First-principles data

In the lab, SbSI (Pnma) shows a band gap of 1.9 eV (powder, room-temperature diffuse reflectance). paraelectric SbSI was studied in rVV10, where its calculated largest gap near E_F equals 1.475 eV and its calculated gap between the highest occupied and lowest unoccupied levels equals 1.475 eV.
Within PET-OMat-S (machine-learned potential), a neutral Mg vacancy in MgPrNi4 in F-43m (24-atom cell, from the pure elements) is found to have a defect formation energy of 1.09 eV.
Na2AgCl3 in C2/m was studied in DFT-r2SCAN, where its isotropic shear modulus μ (Hill approximation) equals 14.41 GPa, its E_VRH equals 37.93 GPa, its Poisson's ratio (Voigt–Reuss–Hill average) equals 0.316, its polycrystalline longitudinal sound velocity equals 4.023 km s⁻¹, its v_t (polycrystal) equals 2.086 km s⁻¹ and its Debye temperature (elastic) equals 249.0 K.
the AgInBi (001) surface in Immm (slab thickness = 5.9 Å) was studied in DFT-HSE06, where its calculated E_gap equals 0.00 eV.